Calculated properties

At the r2SCAN level, C1 Ga1 N1 W1 (P3m1) shows a computed E$_{g}$ of 0.00 eV.
At the HSE06 level, Ga3ScO6 (R-3) shows a computed E$_{g}$ of 4.41 eV.
At the B3LYP level, Mg1 S1 Se1 Zn1 (P1) shows a computed E$_{g}$ of 3.28 eV.
At the HSE06 level, Br1 F3 Li2 Pd1 (Amm2) (remark: doubtful: a missing or small moment may come from starting with too little spin, or none) shows a computed E$_{g}$ of 0.00 eV.
At the HSE06 level, Ag1 In1 Mg2 Se4 (I$\bar{4}$2m) (+1.5% biaxial strain in the (100) plane, other dimensions held) shows a computed E$_{g}$ of 2.08 eV.
At the HSE06 level, Cd4 Sb1 Sn1 (P4/mmm) (on the lattice of Mg4SnSb) shows a computed E$_{g}$ of 0.00 eV.
According to HSE06, La2AgAu (Amm2) has a computed E$_{g}$ of 0.00 eV.
According to HISS, Br6 Cs1 Mg1 Sb1 (P312) has a computed E$_{g}$ of 4.12 eV.
According to HSE06, Hf1 In9 Zr2 (Fmmm) has a computed E$_{g}$ of 0.00 eV.
According to LDA, ZnIn2S2Se2 (C2) has a computed E$_{g}$ of 1.04 eV.
According to HSE06, Hf2 O8 Sn1 Ti1 (Cmm2) has a computed E$_{g}$ of 4.12 eV.
According to HSE06+D3, Br1 I1 O2 Y2 (P4mm) (+2.25% shear strain between [110] and [001]) has a computed E$_{g}$ of 4.51 eV.
At the HSE06 level, Ag1 Cu1 S1 (P6$_{3}$/mmc) shows a computed E$_{g}$ of 0.00 eV. In the lab, Ag1 Cu1 S1 (room-temperature orthorhombic (beta), Cmc21) shows a band gap of 0.9 eV (optical diffuse reflectance).
At the r²SCANh level, As1 Cd1 Cs1 (P4/nmm) shows a computed E$_{g}$ of 0.96 eV.
According to HSE06, Be5 Mg1 S2 Te4 (P3m1) (+3% uniaxial strain along [0001]) has a computed E$_{g}$ of 1.27 eV.
According to HSE06, Ba2SnTe3 (C2/m) has a computed E$_{g}$ of 1.92 eV.
At the HSE06 level, zircon-type BiVO$_{4}$ (-0.8% uniaxial strain along [100]) shows a computed E$_{g}$ of 3.83 eV.
According to TPSS, As1 Cu1 Se1 Si1 (R3m) has a computed E$_{g}$ of 0.00 eV.
At the HSE06@PBE level, As2 C1 Sr1 (R$\bar{3}$m) shows a computed E$_{g}$ of 1.36 eV.
According to DD-PBE0, F (I4/m) (at 2 GPa) has a computed E$_{g}$ of 11.88 eV.
According to r2SCAN, Hf3 Sn1 (Pm$\bar{3}$n) (on the lattice of Nb3Sn) has a computed E$_{g}$ of 0.00 eV.
According to r2SCAN, Cu1 Hf2 Nb2 (I4/mmm) has a computed E$_{g}$ of 0.00 eV.
At the HSE06 level, Ba1 Ca2 O8 Sr1 (C2/m) shows a computed E$_{g}$ of 4.34 eV.
According to HISS, Au1 Pt2 Zn1 (I$\bar{4}$m2) has a computed E$_{g}$ of 0.00 eV.